compound	space group	case	functional	remark	result	observed
LaLuAsBi	R3m	-1.5% biaxial strain in the (0001) plane	DFT (r2SCAN)	-	strain normal to the (0001) plane 1.284 %	-
LiO	Fm-3m	-	MACE-MPA-0 (machine-learned potential)	-	formation energy -1.16 eV/atom	Li2O2 (P63/mmc): formation enthalpy -634.3 kJ/mol (298.15 K)
anti-ReO3 Cu3N	-	+1.6% biaxial strain in the (110) plane	LC-ωPBE	-	calculated band gap 4.84 eV	unstrained Cu3N (Pm-3m): band gap 1.75 eV
C10H22MnN4O16P4	P-1	at 2.5 GPa	HSEsol	doubtful	mean electron effective mass 6.25 m_e	-
La2CoIn8	P4/mmm	-	DFT (r2SCAN)	-	formation energy -0.43 eV/atom	-
Ga2AlNAs2	P3m1	-	HSEsol	-	calculated band gap 0.00 eV	-
C4H4Br2	P-1	-	r2SCAN+D4	-	hole mass (harmonic mean over directions) 3.047 m_e	-
HfMoS2Te2	P-6m2	-	DFT-LDA	-	volume 21.7 Å³/atom	-
Ta5Mn4Ir	P4/mmm	-	HLE17	-	calculated band gap 0.00 eV	-
SnS2	-	2D form	DFT-LDA	-	electron affinity 5.40 eV	-
LaGaAsBi	C2221	on the lattice of LaGaSbBi	hybrid DFT (HSE06)	doubtful	density of states within about 0.2 eV of the Fermi level 0.032 states/eV per atom	-
C2H8FNOGe	P-1	at 4.5 GPa	DD-r2SCANH	-	calculated band gap 8.00 eV	-
Pd2SSe	P-4m2	-	DFT (PBEsol)	-	volume 19.8 Å³/atom	-
PbRuO3	P21/m	at 2 GPa	r2SCANh	-	calculated band gap 1.02 eV	-
ZrO2	Pca21	-	SevenNet-0 (machine-learned potential)	-	volume 11.8 Å³/atom	volume 11.28 Å³/atom (diffraction)
SrHfSb2O8	P-3m1	-	MACE-MPA-0 (machine-learned potential)	-	formation energy -2.18 eV/atom	-